| Formula | Space group | Method | Result | experimental value |
|---|---|---|---|---|
| MgBeTe2 | #122 | Boltzmann equation in r2SCAN+rVV10 | wave-like tunneling fraction of the lattice thermal conductivity at 300 K from the Boltzmann transport equation with r2SCAN 0.73 %; lattice thermal conductivity anisotropy κ_max/κ_min at 300 K (dispersion-corrected r2SCAN) 1.13; lowest directional κ_L at 300 K (r2SCAN+vdW) 14.19 W m-1 K-1; mean relative phonon linewidth at 300 K (dispersion-corrected r2SCAN) 0.5 %; average lattice thermal conductivity at 300 K from the Boltzmann transport equation with r2SCAN 15.38 W m-1 K-1 | - |
| ZnAlPS | #160 | Boltzmann equation in r2SCAN | wave-like tunneling fraction of the lattice thermal conductivity at 300 K from the Boltzmann transport equation with r2SCAN 0.48 %; κ_L,max/κ_L,min at 300 K (r2SCAN, BTE) 1.16; κ_lat along the lowest-conductivity axis (T = 300 K, BTE, r²SCAN) 19.49 W m-1 K-1; average frequency-normalised phonon linewidth at 300 K (Boltzmann transport, r2SCAN) 0.85 %; mean phonon thermal conductivity at 300 K calculated with the r2SCAN functional 21.6 W m-1 K-1 | - |
| AgCd2AlSe2S2 | Cm | Boltzmann equation in r2SCAN+rVV10 | wave-like tunneling fraction of the lattice thermal conductivity at 300 K from the Boltzmann transport equation with r2SCAN 11.90 %; κ_L,max/κ_L,min at 300 K (r2SCAN, BTE) 2.03; κ_lat along the lowest-conductivity axis (T = 300 K, BTE, r²SCAN) 0.65 W m-1 K-1; average frequency-normalised phonon linewidth at 300 K (Boltzmann transport, r2SCAN) 4.78 %; average lattice thermal conductivity at 300 K from the Boltzmann transport equation with r2SCAN 0.93 W m-1 K-1 | - |
| Na4GeO4 (sodium orthogermanate) | #2 | Boltzmann equation in r2SCAN | wave-like tunneling fraction of the lattice thermal conductivity at 300 K from the Boltzmann transport equation with r2SCAN 16.12 %; κ_L,max/κ_L,min at 300 K (r2SCAN, BTE) 1.19; κ_lat along the lowest-conductivity axis (T = 300 K, r²SCAN) 3.14 W m-1 K-1; average frequency-normalised phonon linewidth at 300 K (Boltzmann transport, r2SCAN) 3.01 %; average lattice thermal conductivity at 300 K from the Boltzmann transport equation with r2SCAN 3.41 W m-1 K-1 | - |
| GeSe2 (germanium(IV) selenide) | #15 | Boltzmann equation in r2SCAN+rVV10 | wave-like tunneling fraction of the lattice thermal conductivity at 300 K from the Boltzmann transport equation with r2SCAN 2.33 %; κ_L,max/κ_L,min at 300 K (r2SCAN, BTE) 15.61; κ_lat along the lowest-conductivity axis (T = 300 K, BTE, r²SCAN) 0.75 W m-1 K-1; average frequency-normalised phonon linewidth at 300 K (Boltzmann transport, r2SCAN) 1.65 %; isotropically averaged lattice contribution to the thermal conductivity at 300 K (vdW-corrected r2SCAN) 4.42 W m-1 K-1 | - |
| Al4TiO8 | #12 | Boltzmann equation in r2SCAN | wave-like tunneling fraction of the lattice thermal conductivity at 300 K from the Boltzmann transport equation with r2SCAN 3.59 %; κ_L,max/κ_L,min at 300 K (r2SCAN, BTE) 2.84; κ_lat along the lowest-conductivity axis (T = 300 K, BTE, r²SCAN) 10.75 W m-1 K-1; mean relative phonon linewidth at 300 K (r2SCAN) 1.4 %; mean phonon thermal conductivity at 300 K calculated with the r2SCAN functional 18.78 W m-1 K-1 | - |
| monoclinic zinc tungsten oxide | - | Boltzmann equation in r2SCAN | wave-like tunneling fraction of the lattice thermal conductivity at 300 K from the Boltzmann transport equation with r2SCAN 8.40 %; lattice thermal conductivity anisotropy κ_max/κ_min at 300 K (r2SCAN) 2.48; κ_lat along the lowest-conductivity axis (T = 300 K, r²SCAN) 2.59 W m-1 K-1; mean relative phonon linewidth at 300 K (r2SCAN) 2.5 %; average lattice thermal conductivity at 300 K from the Boltzmann transport equation with r2SCAN 4.37 W m-1 K-1 | thermal conductivity = 4.76 W/(m K) (along a, 300 K, steady-state longitudinal heat flow) |
| Mg2VN3 | Cmc21 | Boltzmann equation in r2SCAN+rVV10 | wave-like tunneling fraction of the lattice thermal conductivity at 300 K from the Boltzmann transport equation with r2SCAN 1.01 %; κ_L,max/κ_L,min at 300 K (r2SCAN, BTE) 1.24; κ_lat along the lowest-conductivity axis (T = 300 K, BTE, r²SCAN) 30.82 W m-1 K-1; average frequency-normalised phonon linewidth at 300 K (Boltzmann transport, r2SCAN) 0.81 %; average lattice thermal conductivity at 300 K from the Boltzmann transport equation with r2SCAN 35.18 W m-1 K-1 | - |
| brownmillerite-type C2A | - | Boltzmann equation in r2SCAN | wave-like tunneling fraction of the lattice thermal conductivity at 300 K from the Boltzmann transport equation with r2SCAN 16.00 %; κ_L,max/κ_L,min at 300 K (r2SCAN, BTE) 1.33; κ_lat along the lowest-conductivity axis (T = 300 K, BTE, r²SCAN) 4.67 W m-1 K-1; average frequency-normalised phonon linewidth at 300 K (Boltzmann transport, r2SCAN) 3.30 %; mean phonon thermal conductivity at 300 K calculated with the r2SCAN functional 5.46 W m-1 K-1 | - |
| defect chalcopyrite HgIn2Te4 | #82 | Boltzmann equation in r2SCAN+rVV10 | wave-like tunneling fraction of the lattice thermal conductivity at 300 K from the Boltzmann transport equation with r2SCAN 3.00 %; κ_L,max/κ_L,min at 300 K (r2SCAN, BTE) 1.06; κ_lat along the lowest-conductivity axis (T = 300 K, BTE, r²SCAN) 1.45 W m-1 K-1; average frequency-normalised phonon linewidth at 300 K (Boltzmann transport, r2SCAN) 1.60 %; isotropically averaged lattice contribution to the thermal conductivity at 300 K (vdW-corrected r2SCAN) 1.51 W m-1 K-1 | - |
| La2W3O12 | C2/c | Boltzmann equation in r2SCAN | wave-like tunneling fraction of the lattice thermal conductivity at 300 K from the Boltzmann transport equation with r2SCAN 21.41 %; average frequency-normalised phonon linewidth at 300 K (Boltzmann transport, r2SCAN) 2.90 % | - |
| stannite Cu2ZnSiTe4 | I-42m | Boltzmann equation in r2SCAN | wave-like tunneling fraction of the lattice thermal conductivity at 300 K from the Boltzmann transport equation with r2SCAN 1.00 %; κ_L,max/κ_L,min at 300 K (r2SCAN, BTE) 1.26; κ_lat along the lowest-conductivity axis (T = 300 K, BTE, r²SCAN) 7.32 W m-1 K-1; average frequency-normalised phonon linewidth at 300 K (Boltzmann transport, r2SCAN) 1.00 %; mean phonon thermal conductivity at 300 K calculated with the r2SCAN functional 8.6 W m-1 K-1 | - |
| Zn2PN3 | #36 | Boltzmann equation in r2SCAN | wave-like tunneling fraction of the lattice thermal conductivity at 300 K from the Boltzmann transport equation with r2SCAN 1.00 %; κ_L,max/κ_L,min at 300 K (r2SCAN, BTE) 1.26; κ_lat along the lowest-conductivity axis (T = 300 K, BTE, r²SCAN) 26.95 W m-1 K-1; average frequency-normalised phonon linewidth at 300 K (Boltzmann transport, r2SCAN) 1.10 %; average lattice thermal conductivity at 300 K from the Boltzmann transport equation with r2SCAN 30.13 W m-1 K-1; average lattice thermal conductivity at 300 K for a grain size of 20 nm (r2SCAN) 4.34 W m-1 K-1 | - |
| Sc2MoO6 | #136 | Boltzmann equation in r2SCAN | wave-like tunneling fraction of the lattice thermal conductivity at 300 K from the Boltzmann transport equation with r2SCAN 11.56 %; κ_L,max/κ_L,min at 300 K (r2SCAN, BTE) 1.04; κ_lat along the lowest-conductivity axis (T = 300 K, BTE, r²SCAN) 6.97 W m-1 K-1; mean relative phonon linewidth at 300 K (r2SCAN) 3.9 %; average lattice thermal conductivity at 300 K from the Boltzmann transport equation with r2SCAN 7.05 W m-1 K-1 | - |
| LaRhTeO6 | P-31c | Boltzmann equation in r2SCAN+rVV10 | wave-like tunneling fraction of the lattice thermal conductivity at 300 K from the Boltzmann transport equation with r2SCAN 4.00 %; κ_L,max/κ_L,min at 300 K (r2SCAN, BTE) 1.36; κ_lat along the lowest-conductivity axis (T = 300 K, BTE, r²SCAN) 6.07 W m-1 K-1; average frequency-normalised phonon linewidth at 300 K (Boltzmann transport, r2SCAN) 0.90 %; isotropically averaged lattice contribution to the thermal conductivity at 300 K (vdW-corrected r2SCAN) 7.55 W m-1 K-1 | - |
| Mg2ZnO3 | #164 | Boltzmann equation in r2SCAN | wave-like tunneling fraction of the lattice thermal conductivity at 300 K from the Boltzmann transport equation with r2SCAN 3.97 %; κ_L,max/κ_L,min at 300 K (r2SCAN, BTE) 1.60; κ_lat along the lowest-conductivity axis (T = 300 K, BTE, r²SCAN) 8.92 W m-1 K-1; average frequency-normalised phonon linewidth at 300 K (Boltzmann transport, r2SCAN) 1.92 %; mean phonon thermal conductivity at 300 K calculated with the r2SCAN functional 12.5 W m-1 K-1 | - |
| LiTaTeO6 | #146 | Boltzmann equation in r2SCAN | wave-like tunneling fraction of the lattice thermal conductivity at 300 K from the Boltzmann transport equation with r2SCAN 2.32 %; κ_L,max/κ_L,min at 300 K (r2SCAN, BTE) 1.43; κ_lat along the lowest-conductivity axis (T = 300 K, BTE, r²SCAN) 11.99 W m-1 K-1; average frequency-normalised phonon linewidth at 300 K (Boltzmann transport, r2SCAN) 1.53 %; mean phonon thermal conductivity at 300 K calculated with the r2SCAN functional 13.7 W m-1 K-1 | - |
| CdGaSbTe | #160 | Boltzmann equation in r2SCAN+rVV10 | wave-like tunneling fraction of the lattice thermal conductivity at 300 K from the Boltzmann transport equation with r2SCAN 0.73 %; κ_L,max/κ_L,min at 300 K (r2SCAN, BTE) 1.26; κ_lat along the lowest-conductivity axis (T = 300 K, BTE, r²SCAN) 5.85 W m-1 K-1; average frequency-normalised phonon linewidth at 300 K (Boltzmann transport, r2SCAN) 1.28 %; average lattice thermal conductivity at 300 K from the Boltzmann transport equation with r2SCAN 6.87 W m-1 K-1 | - |
| chalcopyrite magnesium germanium diarsenide | - | Boltzmann equation in r2SCAN | wave-like tunneling fraction of the lattice thermal conductivity at 300 K from the Boltzmann transport equation with r2SCAN 0.97 %; κ_L,max/κ_L,min at 300 K (r2SCAN, BTE) 1.12; κ_lat along the lowest-conductivity axis (T = 300 K, BTE, r²SCAN) 15.28 W m-1 K-1; average frequency-normalised phonon linewidth at 300 K (Boltzmann transport, r2SCAN) 0.60 %; mean phonon thermal conductivity at 300 K calculated with the r2SCAN functional 15.91 W m-1 K-1 | - |
| Mg4ZnSe5 | #160 | Boltzmann equation in r2SCAN+rVV10 | wave-like tunneling fraction of the lattice thermal conductivity at 300 K from the Boltzmann transport equation with r2SCAN 0.98 %; κ_L,max/κ_L,min at 300 K (r2SCAN, BTE) 1.39; κ_lat along the lowest-conductivity axis (T = 300 K, BTE, r²SCAN) 10.80 W m-1 K-1; average frequency-normalised phonon linewidth at 300 K (Boltzmann transport, r2SCAN) 0.75 %; isotropically averaged lattice contribution to the thermal conductivity at 300 K (vdW-corrected r2SCAN) 13.6 W m-1 K-1 | - |
| GaSiO3 | #162 | Boltzmann equation in r2SCAN | wave-like tunneling fraction of the lattice thermal conductivity at 300 K from the Boltzmann transport equation with r2SCAN 1.36 %; lattice thermal conductivity anisotropy κ_max/κ_min at 300 K (r2SCAN) 1.01; κ_lat along the lowest-conductivity axis (T = 300 K, r²SCAN) 28.95 W m-1 K-1; mean relative phonon linewidth at 300 K (r2SCAN) 1.1 %; average lattice thermal conductivity at 300 K from the Boltzmann transport equation with r2SCAN 29.12 W m-1 K-1 | - |
| Ga4GeSb2Se | I-42m | Boltzmann equation in r2SCAN+rVV10 | wave-like tunneling fraction of the lattice thermal conductivity at 300 K from the Boltzmann transport equation with r2SCAN 1.15 %; κ_L,max/κ_L,min at 300 K (r2SCAN, BTE) 1.09; κ_lat along the lowest-conductivity axis (T = 300 K, BTE, r²SCAN) 9.32 W m-1 K-1; average frequency-normalised phonon linewidth at 300 K (Boltzmann transport, r2SCAN) 0.86 %; isotropically averaged lattice contribution to the thermal conductivity at 300 K (vdW-corrected r2SCAN) 9.91 W m-1 K-1 | - |
| LaAgO2 | #166 | Boltzmann equation in r2SCAN | wave-like tunneling fraction of the lattice thermal conductivity at 300 K from the Boltzmann transport equation with r2SCAN 1.37 %; κ_L,max/κ_L,min at 300 K (r2SCAN, BTE) 1.20; κ_lat along the lowest-conductivity axis (T = 300 K, r²SCAN) 7.70 W m-1 K-1; average frequency-normalised phonon linewidth at 300 K (Boltzmann transport, r2SCAN) 2.65 %; average lattice thermal conductivity at 300 K from the Boltzmann transport equation with r2SCAN 8.21 W m-1 K-1 | - |
| Gd3YO6 | R-3 | Boltzmann equation in r2SCAN | wave-like tunneling fraction of the lattice thermal conductivity at 300 K from the Boltzmann transport equation with r2SCAN 3.70 %; mean relative phonon linewidth at 300 K (r2SCAN) 1.7 % | - |